First-principles data

| compound | space group | case | theory | remark | result | measured |
|---|---|---|---|---|---|---|
| Be12GeB6 | P1 | - | r²SCAN | - | total magnetic moment per atom 0.00 Bohr magnetons per atom | - |
| WTcSiP | Pmm2 | (110) surface | r²SCAN | - | specific surface energy 2.31 J/m² | - |
| Ra3Ti2SnO9 | P-3m1 | - | G₀W₀@r2SCAN (with r2SCAN's spin-orbit coupling added) | - | calculated direct QP gap (G₀W₀+SOC) 4.08 eV; calculated E_g,dir − E_g (G0W0+SOC) 0.07 eV | - |
| Y2Be2(BO3)3(OH)·H2O | P1 | - | HSE06 with spin-orbit coupling | - | ΔE_g (smallest vertical gap minus band gap, HSE06 with SOC) 0.28 eV; decrease in the HSE06 bandgap on including SOC 0.00 eV | - |
| CsKSb | R-3m | - | r²SCAN | - | average volume per atom 46.4 A^3/atom | - |
| LiGaO2 (lithium gallate) | I-42d | - | HSE | - | average volume per atom 10.8 A^3/atom | LiGaO2 (Pna21): volume = 10.75 Å³/atom (diffraction) |
| HfZrWC3 | P3m1 | - | GGA-PBEsol | - | total magnetic moment per atom 0.00 Bohr magnetons per atom | - |
| Ba2NdAlO5 | P21 | - | HSE | 4f levels left out | calculated minimum vertical gap between the valence and conduction bands 5.39 eV; calculated band gap with SOC 5.35 eV | - |
| Au2TlSb | P-6m2 | spin-orbit: if heavy | Eliashberg theory (on r2SCAN's linear response, with PBEsol's spin-orbit correction) | - | r2SCAN superconducting coherence length in the clean limit, including any spin-orbit correction 559 nm; λ_ep⟨(ħω)²⟩ in r²SCAN, including any correction for spin–orbit coupling 41 meV² | - |
| SnBi2Sb2 | P-3m1 | - | r²SCAN | - | ΔE_f 0.02 eV atom⁻¹ | - |
| ordered Ga0.2Al0.8P | R3m | - | HSE | - | calculated minimum vertical gap between the valence and conduction bands 3.08 eV; calculated band gap with SOC 2.17 eV | - |
| Ge3SiO8 | Pmmm | - | r²SCAN | - | average volume per atom 8.9 A^3/atom | - |